{"compound": "full-Heusler NbFe₂Al", "system": "biaxial ε∥ = +1%, (110) plane", "method": "SevenNet-l3i5 (machine-learned potential)", "strain energy Es [meV atom⁻¹]": 2.506, "average in-plane stress (tensile positive) [GPa]": 3.023}
{"compound": "zinc-blende gallium arsenide", "space_group": "F-43m", "system": "+0.75% shear, axes [110] and [001]", "method": "r²SCAN", "lowest ω_opt(Γ) (< 0 if imaginary) [cm-1]": 265.3}
{"compound": "delafossite YCuO₂", "space_group": "R-3m", "method": "HSE06+BSE", "median optical transition energy [eV]": 6.431}
{"compound": "Ag₂HgBr₂I₂", "space_group": "P1", "method": "PET-OMat-S (machine-learned potential)", "incompressibility [GPa]": 11}
{"compound": "orthorhombic Ga2Se3", "space_group": "Imm2", "method": "PBEsol", "remark": "without LO-TO splitting", "highest Γ-point phonon frequency [cm-1]": 274}
{"compound": "ordered PbSe₀.₇₅S₀.₂₅", "space_group": "Cm", "system": "in the unit cell of Sn₄Se₃S", "method": "PBEsol", "mean NN distance [Å]": 2.719, "mean first-shell distance at the Pb site [Å]": 2.833}
{"compound": "RuAl", "space_group": "P4/mmm", "method": "r²SCAN", "formation energy per atom [eV/atom]": -0.73, "expt.": "RuAl (Pm-3m): formation enthalpy = -109 kJ/mol, or -0.5649 eV/atom (calorimetry)"}
{"compound": "Lu2Ir3Ga", "space_group": "R-3m", "method": "HSE06", "computed electronic band gap [eV]": 0.00}
{"compound": "LuScAs₂O₈", "space_group": "I-4m2", "system": "+4.5% shear, axes [001] and [100]", "method": "HSE06", "computed electronic band gap [eV]": 5.92}
{"compound": "Ba2Sr2P2O", "space_group": "I4/mmm", "system": "+1% biaxial strain in the (001) plane", "method": "HSE06", "computed electronic band gap [eV]": 1.28}
{"compound": "In2Sn", "space_group": "C2/m", "method": "HSE06", "remark": "doubtful: it relaxed to a cell whose proportions differ from the given one's by over 8%", "formation energy per atom [eV/atom]": 0.05}
{"compound": "SrAl4O7", "space_group": "C2/c", "system": "-1% biaxial strain in the (001) plane", "method": "rigid-ion Morse (force field)", "strain energy Es [meV atom⁻¹]": 1.682, "average in-plane stress (tensile positive) [GPa]": -2.186}
{"compound": "Rh₂ZnGe", "space_group": "Fm-3m", "method": "r²SCAN", "computed electronic band gap [eV]": 0.00}
{"compound": "GaVO₄ (gallium vanadate)", "space_group": "Cmcm", "method": "r²SCAN", "lattice parameter a [Å]": 5.577, "b-axis length [Å]": 8.193, "cell length c [Å]": 6.017, "theoretical density [g/cm³]": 4.462, "mean NN distance [Å]": 1.747}
{"compound": "ordered Ga₀.₅Al₀.₅P₀.₇₅Sb₀.₂₅", "space_group": "P3m1", "method": "GFN1-xTB (tight binding)", "remark": "without LO-TO splitting", "highest Γ-point phonon frequency [cm-1]": 383}
{"compound": "ScMo₂B₄", "space_group": "Immm", "method": "HSE06", "V/N [Å³/atom]": 9.9}
{"compound": "Ga₂Te₅ (digallium pentatelluride)", "space_group": "I4/m", "system": "-1.2% [001] uniaxial strain", "method": "r²SCAN", "V/N [Å³/atom]": 32.6}
{"compound": "Mg₂PbHg₃Se₃Te₃", "space_group": "Cm", "method": "PBEsol", "transverse wave speed cT in a polycrystalline solid [km s⁻¹]": 1.290, "Debye temperature from elastic wave velocities [K]": 136.6}
{"compound": "Co₂Ni₂GeTi", "space_group": "P4mm", "method": "PBEsol", "lowest ω_opt(Γ) (< 0 if imaginary) [cm-1]": 79.54}
{"compound": "Al₈NP₇", "space_group": "P-4m2", "system": "at 3 GPa", "method": "r²SCAN", "V/N [Å³/atom]": 18.3}
{"compound": "LiAgGa₂S₄", "space_group": "I-42m", "system": "biaxial ε∥ = +1.2%, (001) plane", "method": "r²SCAN", "strain energy Es [meV atom⁻¹]": 1.660, "average in-plane stress (tensile positive) [GPa]": 1.054}
{"compound": "ordered NaIn₀.₅Ga₀.₅Se₂", "space_group": "I-4", "method": "PBEsol", "remark": "without LO-TO splitting", "highest Γ-point phonon frequency [cm-1]": 248}
{"compound": "PtPdSe4", "space_group": "P21/c", "system": "+4.5% biaxial strain in the (001) plane", "method": "M06-2X", "remark": "doubtful", "computed electronic band gap [eV]": 2.35}
{"compound": "AgBC4N4", "space_group": "P-43m", "method": "ωB97X", "V/N [Å³/atom]": 19.5}